Simulation summary

Task: estimate the r2SCAN result for GaInN2 [Pmn2_1] (remark: without LO-TO splitting).
Answer: maximum zone-center phonon frequency (no LO-TO splitting) 664 cm^-1

Task: estimate the AM05 result for Ca3Cd2 [Immm].
Answer: mean density of states in a window of roughly ±0.2 eV centred on E_F 0.835 states/eV per atom

Task: estimate the r2SCAN+rVV10 result for Hg3MgSSeTe2 [Pm].
Answer: atomic volume 30 Å³ per atom

Task: estimate the HSE06 result for CsSnCl3 (cesium tin chloride) [I4/mcm].
Answer: calculated electronic band gap 1.6 eV
Experiment gives CsSnCl3 (Pm-3m) an optical gap of 2.83 eV (at room temperature, by diffuse reflectance, on a powder).

Task: estimate the HSE06 result for Sc3In3GaN7 [R3m] (remark: doubtful: the step to a band edge, which was taken from another method's bands, may not hold here).
Answer: calculated min. direct gap 2.037 eV

Q: What does LDA give for AgAlO8Te2 [C2/m]?
A: The hole conductivity effective mass (directional harmonic mean) is 2.603 m_0.

Task: estimate the optB88-vdW result for AgH5Rb4 [R-3m] (in the Rb4KH5 lattice).
Answer: calculated min. direct gap 1.446 eV

Task: estimate the PBEsol result for AgCs2F6Rh [Fm-3m].
Answer: calculated electronic band gap 1.2 eV

Task: estimate the TASK result for Pb4S3Se [I4/mmm].
Answer: CBM effective mass 0.21 m_0

Task: estimate the HSE06 result for ClLi2NaSe [I4mm].
Answer: atomic volume 23 Å³ per atom

Task: estimate the r2SCAN+SOC result for Pb3S2Se4Sn3 [C2] ((010) in-plane biaxial strain of -0.5%) (remark: doubtful: the gap is so narrow that the bands may be crossed or inverted).
Answer: calculated electronic band gap 0.0 eV

Task: estimate the SCAN0 result for Bi2NaO6Sc [R3] ((0001) in-plane biaxial strain of +1.5%).
Answer: calculated min. direct gap 2.529 eV

Q: What does PBEsol+U give for Mg2Se4Si [Fd-3m] (under 1.5 GPa pressure)?
A: The atomic volume is 21 Å³ per atom.

Task: estimate the r2SCAN+D3(BJ)-ATM result for PdRh2Zn3 [P4/mmm].
Answer: mean density of states in a window of roughly ±0.2 eV centred on E_F 0.362 states/eV per atom

Q: What does HSE12 give for AuLu3O6 [P-1] (in the Lu3CuO6 lattice)?
A: The calculated electronic band gap is 4.5 eV.

Q: What does PBE0 give for zinc-blende GeSi (+0.75% uniaxial deformation along [110])?
A: The calculated min. direct gap is 3.284 eV.